CsAu₂Sn (space group Cmcm); r2SCAN; cell volume per atom 36 Å^3/atom
Y₂PaPO₄ (space group R3̄m); r2SCAN; cell volume per atom 15 Å^3/atom
Ti2CuHg (space group P4mm); r2SCAN; cell volume per atom 16 Å^3/atom
TlBi(PO₄)₂ (space group C2/m); r2SCAN+rVV10; cell volume per atom 13 Å^3/atom
Co5Ni26Si12 (space group P321); r2SCAN; cell volume per atom 11 Å^3/atom
NaLu₂Os (space group Fm3̄m); r2SCAN+rVV10; cell volume per atom 20 Å^3/atom
Na₂PdCl₄ (space group P2₁/c); r2SCAN+rVV10; cell volume per atom 22 Å^3/atom; vs experiment: Na2PdCl4 (P4/ncc): volume = 24.56 Å³/atom (diffraction)
CoV₂O₇ (space group R3̄); r2SCAN+U; cell volume per atom 15 Å^3/atom
2H-TaS₂ (space group P6₃/mmc); rev-vdW-DF2; cell volume per atom 19 Å^3/atom; vs experiment: volume = 19.18 Å³/atom (diffraction)
In₂Ge₃Te₃O₁₈ (space group P3̄c1); r2SCAN; cell volume per atom 12 Å^3/atom
Pr₄Mg₄H (space group P4/mmm); r2SCAN; cell volume per atom 27 Å^3/atom
CsBeBN2 (space group Fmmm); r2SCAN+rVV10; cell volume per atom 15 Å^3/atom